DFT results

Task: estimate the vdW-DF-C09 result for the Pt-Cu compound Pt5Cu7 in Cm ((001) biaxial strain, ε∥ = +3%, ε⊥ = 0).
Answer: D(E) averaged from about 0.4 eV below to about 0.4 eV above EF 0.690 states/eV per atom

Q: What does PBEsol give for Ge1 Sn11 in P31m?
A: The D(E) averaged from about 0.4 eV below to about 0.4 eV above EF is 0.098 states/eV per atom.

Q: What does rVV10 give for MnH2 in I4/mmm (at 15 GPa) (remark: not the ground state)?
A: The D(E) averaged from about 0.4 eV below to about 0.4 eV above EF is 0.861 states/eV per atom and the largest single-site spin moment (m_max) is 0.000 Bohr magnetons.

Q: What does MS1 give for orthorhombic MnCoSi in Pnma (+3% biaxial strain in the (001) plane)?
A: The D(E) averaged from about 0.4 eV below to about 0.4 eV above EF is 0.363 states/eV per atom, the electron spin polarization in an energy window around EF is -25.33 % and the largest single-site spin moment (m_max) is 3.297 Bohr magnetons.
When unstrained MnCoSi (TiNiSi type, Pnma) is measured, the ordered moment is 3 μB (for Mn, approximate).

Task: estimate the PBEsol result for Ga8C4S2TeSe in Imm2.
Answer: D(E) averaged from about 0.4 eV below to about 0.4 eV above EF 0.270 states/eV per atom

Q: What does PBEsol give for the Au-Zn-Cu compound Au12Zn3Cu in Im-3m (-2.4% (001) biaxial strain) (remark: doubtful: the k-mesh, or the interpolation on it, may be too coarse)?
A: The D(E) averaged from about 0.4 eV below to about 0.4 eV above EF is 0.308 states/eV per atom.

Q: What does r2SCAN+D3(BJ) give for the niobium platinum sulfide NbPt3S8 in P-3m1?
A: The D(E) averaged from about 0.4 eV below to about 0.4 eV above EF is 0.177 states/eV per atom.

Q: What does SOGGA give for the Fe-Pt-Pd compound Fe2Pt3Pd7 in C2/m (constrained to the Fe2Pt3Ni7 lattice)?
A: The D(E) averaged from about 0.4 eV below to about 0.4 eV above EF is 0.929 states/eV per atom, the electron spin polarization in an energy window around EF is -18.91 % and the largest single-site spin moment (m_max) is 3.000 Bohr magnetons.

Task: estimate the PBEsol+SOC result for the strontium cobalt indium oxide Sr2CoIn2O6 in C2/m.
Answer: D(E) averaged from about 0.4 eV below to about 0.4 eV above EF 0.284 states/eV per atom, largest single-site spin moment (m_max) 2.554 Bohr magnetons and max. abs. orbital moment on a single atom 0.138 Bohr magnetons

Q: What does PBEsol give for Ba4Rh2AgAuN2 in I4/mmm?
A: The D(E) averaged from about 0.4 eV below to about 0.4 eV above EF is 0.407 states/eV per atom.

Q: What does r²SCAN give for the V-Au compound VAu4 in C2/m (-1.6% (001) biaxial strain)?
A: The D(E) averaged from about 0.4 eV below to about 0.4 eV above EF is 0.460 states/eV per atom, the largest single-site spin moment (m_max) is 2.413 Bohr magnetons, the energy relative to the unstrained structure is 4.619 meV atom⁻¹ and the mean in-plane stress (negative in compression) is -2.705 GPa.
Experiment gives unstrained VAu4 (I4/m) an ordered moment of 1 μB (for V, pulsed-field magnetization).

Q: What does PBEsol give for Ag5 Se1 Te2 in C2/c (-2.4% (001) biaxial strain) (remark: doubtful: the average over energy may be far from the value at the Fermi level itself, and can even change the other way)?
A: The D(E) averaged from about 0.4 eV below to about 0.4 eV above EF is 0.327 states/eV per atom.